DFT results

Compound & Space group & System & Theory & Volume [Å³ per atom] & observed \\
\hline
CsGaPH & P3m1, #156 & - & PET-MAD-S 1.6 (machine-learned potential) & 22.8 & - \\
Na₄AlInI₆ & C2/m, #12 & - & DFT-LDA & 33.0 & - \\
silver aluminum oxide & I-42d, #122 & - & DFT (PBEsol) & 12.5 & AgAlO2 (P63/mmc): volume = 11.09 Å³/atom (diffraction) \\
La₂CrMoO₈ & C2, #5 & uniaxial strain ∥ [001]: +3% & DFT (PBEsol) & 13.4 & - \\
Ca2MgTe3 & P-3m1 & - & DFT (PBEsol) & 29.4 & - \\
CsKLi₂Sn₂S₄ & Cm, #8 & - & DFT (PBEsol) & 26.9 & - \\
CdCuSb2 & Amm2 & - & PET-OMat-S (machine-learned potential) & 26.1 & - \\
ordered In₀.₈Ga₀.₂P & I-4, #82 & - & PBEsol0+SOC & 23.8 & - \\
Y₂S & P4/nmm, #129 & - & DFT (PBEsol) & 25.0 & - \\
Au₃TaSe₂Te₂ & Cmm2, #35 & - & DFT-LDA & 27.3 & - \\
RbK₂NaBr₄ & P2/m, #10 & (001) biaxial strain, ε = -1.5% & optPBE-vdW & 35.2 & - \\
Cs₂Mg₂CuAgSe₄ & C2/m, #12 & - & HSE06 hybrid DFT & 30.4 & - \\
BiSb₅WO₁₂ & P1, #1 & - & r2SCAN meta-GGA & 16.2 & - \\
GeSi₂ & P-3m1, #164 & pressure: 0.5 GPa & SCAN & 20.8 & - \\
InGeTe₂ & R-3m, #166 & (0001) biaxial strain, ε = -1.5% & r2SCAN meta-GGA & 27.9 & - \\
CsSnH & P2₁/m, #11 & - & HISS+SOC & 34.1 & - \\